compound & space group & case & lab value & theory & result \\
\hline
monoclinic Li$_{2}$ZnGa$_{2}$O$_{5}$ & No. 8 & - & - & r²SCAN & electron band mass 0.43 m_e \\
cubic Cu$_{3}$CdO$_{4}$ & No. 223 & temperature: 300, grain: 50 & - & Boltzmann equation in PET-OMat, on a structure that the potential relaxed and DFT didn't & orientationally averaged lattice thermal conductivity κ$_{lat}$ with grain-boundary scattering (d = 50 nm, T = 300 K, ML potential, BTE) 4.01 W/(m K) \\
tetragonal LiMg$_{4}$Cu$_{4}$Ge$_{4}$ & No. 111 & - & - & r²SCAN+rVV10 & ΔH$_{f}$ -0.16 eV per atom \\
(10$\bar{1}$0) hexagonal Zr$_{3}$RhIr$_{2}$In$_{3}$ surface & No. 189 & - & - & r²SCAN & specific surface energy 1.75 J/m2 \\
orthorhombic CaAuGa & No. 62 & - & - & r²SCAN & density 8.01 g/cm^3; E$_{hull}$ (compound itself excluded from the hull) 7 meV atom⁻¹; cohesive energy E$_{c}$ 3.55 eV per atom; D(E$_{F}$) 0.41 per eV per atom \\
AgBiS2 & C2/c & - & AgBiS2 (P-3m1): volume = 22.79 Å³/atom (diffraction) & r²SCAN & cell volume per atom 22.7 A^3/atom \\
rhombohedral CsHg$_{3}$Cd$_{3}$GeAs$_{3}$Se$_{12}$ & No. 146 & - & - & r²SCAN+rVV10 & ΔH$_{f}$ -0.45 eV per atom \\
trigonal Pt$_{2}$CuAl$_{6}$ & No. 164 & - & - & r²SCAN & ΔH$_{f}$ -0.71 eV per atom \\
trigonal Ra$_{6}$PdTe$_{3}$ & No. 164 & - & - & r²SCAN+rVV10 & ΔH$_{f}$ -1.24 eV per atom \\
rhombohedral Bi$_{2}$GeSe$_{4}$ & No. 166 & - & - & r²SCAN+D4 & net magnetization 0.00 μB per atom \\
(100) cubic Lu$_{7}$SbSe$_{7}$ surface & No. 216 & - & - & r²SCAN & specific surface energy 0.54 J/m2 \\
orthorhombic Ca$_{3}$P$_{2}$F$_{4}$ & No. 20 & - & - & r²SCAN & net magnetization 0.00 μB per atom \\